Relaxed structures from a DFT study of CdTe (F-43m) with P on 1.56% of the Te sites (2.3×10²⁰ cm⁻³); periodic array of neutral dopants, at the undoped r2SCAN+rVV10 lattice

They can include metastable forms, forms that only their symmetry keeps from distorting, and reference structures, such as a clean host or a free molecule. Many lattices were held, and may come from another functional.

A doped cell (64 Cd, 1 P and 63 Te atoms), relaxed in r2SCAN on the undoped crystal's lattice:
128
Lattice="0 13.0339 13.0339 13.0339 0 13.0339 13.0339 13.0339 0" pbc="T T T"
Cd 6.515 6.515 -0.002
Cd 9.777 9.777 -0.002
Te 1.629 1.629 1.612
Te 4.884 4.884 1.626
Te 8.146 8.146 1.629
Te 11.409 11.409 1.626
Cd 3.253 0.006 3.249
Cd 0.006 3.253 3.249
Cd 9.777 6.515 3.26
Cd 6.515 9.777 3.26
Te 4.889 1.627 4.887
Te 1.627 4.889 4.887
Te 8.149 4.884 4.892
Te 4.884 8.149 4.892
Te 11.409 8.143 4.892
Te 8.143 11.409 4.892
Te 14.665 11.403 4.887
Te 11.403 14.665 4.887
Cd 6.526 0.006 6.523
Cd 3.261 3.261 6.515
Cd 0.006 6.526 6.523
Cd 6.522 6.522 6.52
Cd 9.77 9.77 6.52
Cd 16.287 9.766 6.523
Cd 13.032 13.032 6.515
Cd 9.766 16.287 6.523
Te 8.163 1.629 8.146
Te 4.889 4.889 8.148
Te 14.663 8.129 8.146
Te 1.629 8.163 8.146
Te 11.403 11.403 8.148
Te 17.923 11.403 8.144
Te 8.129 14.663 8.146
Te 14.663 14.663 8.146
Te 11.403 17.923 8.144
Te 11.446 4.846 8.174
Te 8.146 8.146 8.16
Te 4.846 11.446 8.174
Cd 6.526 3.253 9.77
Cd 3.253 6.526 9.77
Cd 9.8 6.492 9.762
Cd 6.492 9.8 9.762
Cd 13.04 9.766 9.77
Cd 9.766 13.04 9.77
Cd 16.295 13.032 9.778
Cd 13.032 16.295 9.778
Te 11.446 1.657 11.363
Te 14.636 4.846 11.363
Te 8.15 4.887 11.403
Te 11.406 8.142 11.403
Te 17.918 8.143 11.401
Te 4.887 8.15 11.403
Te 1.657 11.446 11.363
Te 8.142 11.406 11.403
Te 14.661 11.403 11.406
Te 21.183 11.409 11.401
Te 4.846 14.636 11.363
Te 11.403 14.661 11.406
Te 17.923 14.665 11.406
Te 8.143 17.918 11.401
Te 14.665 17.923 11.406
Te 11.409 21.183 11.401
Cd 9.8 3.245 13.009
Cd 6.515 6.515 13.032
Cd 13.047 6.492 13.009
Cd 3.245 9.8 13.009
Cd 9.777 9.777 13.032
Cd 16.289 9.77 13.039
Cd 6.492 13.047 13.009
Cd 13.04 13.04 13.043
Cd 19.556 13.037 13.039
Cd 9.77 16.289 13.039
Cd 16.287 16.287 13.043
Cd 13.037 19.556 13.039
Te 11.406 4.887 14.659
Te 8.146 8.146 14.663
Te 14.649 8.146 14.663
Te 4.887 11.406 14.659
Te 11.406 11.406 14.667
Te 17.918 11.409 14.666
Te 8.146 14.649 14.663
Te 14.663 14.663 14.68
Te 21.18 14.677 14.663
Te 11.409 17.918 14.666
Te 17.92 17.92 14.667
Te 14.677 21.18 14.663
Cd 9.777 6.515 16.294
Cd 16.289 6.522 16.287
Cd 6.515 9.777 16.294
Cd 13.047 9.8 16.317
Cd 9.8 13.047 16.317
Cd 16.297 13.029 16.325
Cd 22.804 13.037 16.287
Cd 6.522 16.289 16.287
Cd 13.029 16.297 16.325
Cd 19.526 16.279 16.317
Cd 16.279 19.526 16.317
Cd 13.037 22.804 16.287
Te 11.406 8.15 17.923
Te 8.15 11.406 17.923
Te 21.176 17.92 17.923
Te 17.92 21.176 17.923
Te 14.636 11.446 17.963
Te 11.446 14.636 17.963
Te 17.88 14.691 17.963
Te 14.691 17.88 17.963
Cd 16.297 9.808 19.546
Cd 19.518 13.029 19.546
Cd 9.808 16.297 19.546
Cd 13.029 19.518 19.546
Cd 9.8 9.8 19.564
Cd 19.526 19.526 19.564
Cd 13.219 13.219 19.736
Cd 16.107 16.107 19.736
Te 11.446 11.446 21.153
P 14.663 14.663 21.18
Te 17.88 17.88 21.153
Te 21.18 21.18 21.166
Cd 16.107 13.219 22.624
Cd 13.219 16.107 22.624
Cd 13.029 9.808 22.814
Cd 9.808 13.029 22.814
Cd 19.518 16.297 22.814
Cd 16.297 19.518 22.814
Cd 22.804 19.556 22.806
Cd 19.556 22.804 22.806
Cd 13.029 13.029 26.035
Cd 16.297 16.297 26.035
